When Os2TiSi (Fm-3m) is calculated with DFT (PBE), the heat of formation is -0.60 eV/atom.
When RbZnSb (P6_3/mmc) is calculated with HSE06 with spin-orbit coupling, the valence-band-edge valley splitting calculated with HSE06 is 0.000 meV.
When PtO2 (Fd-3m) is calculated with DFT (r2SCAN), the magnetic moment per atom is 0.00 Bohr magnetons per atom.
We ran r²SCAN+rVV10 on Li2SrSnS4 (I-42m) and found that its cell volume per atom is 22.0 Å^3/atom. Experiment gives Li2SrSnS4 (I-42m) a volume of 21.94 Å³/atom (296 K, diffraction).
When PdBr4 (P2/c) is calculated with rev-vdW-DF2, the heat of formation is -0.21 eV/atom.
When BeP2O4F4 (C2) is calculated with PBE0, the magnetic moment per atom is 0.00 Bohr magnetons per atom.
We ran DFT (r2SCAN) on LiMgH3 (R3c) and found that its ρ is 1.22 g/cc, its decomposition energy (negative if stable) is 9 meV atom⁻¹ and its energy of cohesion is 2.40 eV/atom.
We ran r²SCAN+rVV10 on Na3(BF4)F2 (I-4) (remark: without LO-TO splitting) and found that its highest Γ-point phonon frequency is 1101 1/cm.